With LDA, we obtain for NbWO₄ [Cmmm] ((100) in-plane biaxial strain of -0.8%) a unit-cell edge length a of 6.960 Å, a b of 6.943 Å, a unit-cell parameter c of 2.731 Å, a density of 8.576 g/cm3, an average distance from each atom to its closest neighbor of 1.970 Å and a shortest W–X distance (X in the first shell) of 1.948 Å.
Calculations on ordered CdSe₀.₂₅S₀.₂₅Te₀.₅ [Pm] ((001) in-plane biaxial strain of +1.2%) with r2SCAN yield a unit-cell edge length a of 7.357 Å, a b of 4.494 Å, a unit-cell parameter c of 7.599 Å, a density of 5.392 g/cm3, an average distance from each atom to its closest neighbor of 2.662 Å and a shortest S–X distance (X in the first shell) of 2.561 Å.
Calculations on Ag₂CuSn [P2₁/m] ((001) in-plane biaxial strain of +3%) with PBEsol yield an electronic density of states near the Fermi level (within about 0.2 eV) of 0.260 states/eV per atom and an average of the two in-plane principal stresses (tension taken as positive) of 2.666 GPa.
Calculations on a sheet of Bi2Sb4Te9 (+1% biaxial strain in its plane) with PBE yield a CBM depth below vacuum of 4.56 eV.
Calculations on pyrochlore In₂Ge₂O₇ ((001) in-plane biaxial strain of +2.4%) with GLLB-SC yield a CBM effective mass of 0.23 m0.
Calculations on FeSbI [Pmn2₁] with PBE yield a calculated direct band gap of 0.444 eV.
Calculations on Mo2SSe2Te [P3m1] (+0.5% biaxial strain in the (0001) plane) with rev-vdW-DF2 yield a CBM effective mass of 0.68 m0.
With PBE, we obtain for Ge2Sn5C5 [Cm] a density of 5.857 g/cm3, an average distance from each atom to its closest neighbor of 1.984 Å, a unit-cell edge length a of 20.93 Å, a b of 3.088 Å, a unit-cell parameter c of 7.150 Å and a conventional unit-cell parameter β of 101.4 degrees.
Calculations on Sr₂TiRuO₆ [I4/m] ((110) in-plane biaxial strain of -3%) with SevenNet-0 (machine-learned potential) yield a strain energy per atom of 21.32 meV per atom and an average of the two in-plane principal stresses (tension taken as positive) of -9.720 GPa.
Calculations on HfNb₅N₆ [P6̄m2] (+1.2% strain applied along the [112̄0] axis) with PBEsol yield a strain averaged over the two transverse directions of -0.280 %.
Calculations on ordered Cd₀.₅Zn₀.₅SnO₃ [R3] (shear strain of +3.6% between the [0001] and [112̄0] directions) with PBE yield a CBM effective mass of 0.16 m0.
Calculations on a freestanding sheet of GeS with HSE06 yield an IP of 4.78 eV.
Calculations on Hf3TiO8 [Immm] (+2.25% biaxial strain in the (001) plane, other dimensions held) with PBEsol yield a directionally averaged hole effective mass (harmonic mean) of 2.098 m0 and an average of the two in-plane principal stresses (tension taken as positive) of 12.73 GPa.
With r2SCAN, we obtain for SnZn₃O₄ [P4/mmm] a cell volume per atom of 11.7 Å3/atom.
Calculations on VRh3O6 [Cmmm] with PBE+U yield a unit-cell edge length a of 6.969 Å, a b of 9.915 Å and a unit-cell parameter c of 3.194 Å.
In the lab, unstrained TiO2 (rutile, P42/mnm) shows a highest zone-centre phonon of 826 cm⁻¹ (single crystal, B2g mode). Calculations on rutile TiO₂ (-2% strain applied along the [001] axis) with PBE (remark: without LO-TO splitting) yield a top zone-centre optical mode of 773 cm-1.
Calculations on In2Ga6Se5S3 [P3m1] (-1.5% biaxial strain in the (0001) plane) with r²SCAN+D3(BJ) yield a calculated band gap of 1.42 eV.
As measured, GeO2 (rutile, P42/mnm) has a band gap of 4.6 eV (single crystal, spectroscopic ellipsometry). With TPSS, we obtain for pyrite-type GeO₂ a calculated direct band gap of 1.332 eV.
With r²SCAN+rVV10, we obtain for Pb₂Si₄CGe₅ [P3m1] (6 GPa) a volume strain εV of -8.926 %.
Measurements on unstrained IrMn (P4/mmm) find a volume of 13.53 Å³/atom (diffraction). Calculations on L10 IrMn [P4/mmm] (-1.2% biaxial strain in the (110) plane) with PBE yield a cell volume per atom of 13.1 Å3/atom.
Calculations on K2MnCoF6 [P4/mmm] (+2.4% uniaxial strain along [100], other dimensions held) with PBEsol (remark: not the ground state) yield a calculated band gap of 0.00 eV.
Calculations on a freestanding sheet of W₂MoTe₆ with SCAN yield a CBM depth below vacuum of 3.57 eV.
Calculations on ordered CdS₀.₅Se₀.₅ [P4̄m2] ((001) in-plane biaxial strain of +1.5%) with Stillinger-Weber (force field) yield a cell volume per atom of 26.7 Å3/atom.
With Stillinger-Weber (force field), we obtain for ordered CdS₀.₅Te₀.₅ [R3m] (+2% strain applied along the [11̄00] axis) a strain energy per atom of 2.351 meV per atom and a uniaxial tensile stress (negative in compression) of 1.316 GPa.